DFT results

At the r2SCAN+rVV10 level, C₁₆H₁₀O₄ (space group P1̄) shows a volume of 8.9 Å³/atom. At the r2SCAN meta-GGA level, Hf6In2N (space group P-3m1) shows a volume of 19.5 Å³/atom. According to r2SCAN+rVV10, V₄MoSe₉S (space group R3m) has a volume of 20.2 Å³/atom. According to r2SCAN+rVV10, CsGaCl₃ (cesium gallium chloride) (space group P1̄) has a volume of 31.1 Å³/atom. According to r2SCAN+U, Na₉Co₂O₇ (sodium cobalt oxide) (space group Pca2₁) has a volume of 13.1 Å³/atom. When it is measured, the volume is 13.39 Å³/atom (diffraction). At the r2SCAN meta-GGA level, CaYb₂O₄ (calcium ytterbium oxide) (space group Pnma) shows a volume of 13.2 Å³/atom. In experiments on CaYb2O4 (Pnma), the volume is 13.38 Å³/atom (diffraction). According to r2SCAN meta-GGA, Mn₂PdPt₅ intermetallic (space group Pbam) has a volume of 14.9 Å³/atom. According to r2SCAN meta-GGA, SrEuCd₂Sn₂ intermetallic (space group P3m1) has a volume of 28.5 Å³/atom. According to r2SCAN+rVV10, LiOsCl₆ (lithium osmium chloride) (space group C2/m) has a volume of 22.9 Å³/atom. At the r2SCAN+rVV10 level, Tl₃La₂BiS₆ (thallium lanthanum bismuth sulfide) (space group C2/m) shows a volume of 28.1 Å³/atom. According to r2SCAN meta-GGA, YAg₃Zn₂ intermetallic (space group P6₃/mmc) has a volume of 18.6 Å³/atom. At the r2SCAN meta-GGA level, PbCePa₂O₈ (lead cerium protactinium oxide) (space group I4̄m2) shows a volume of 13.7 Å³/atom.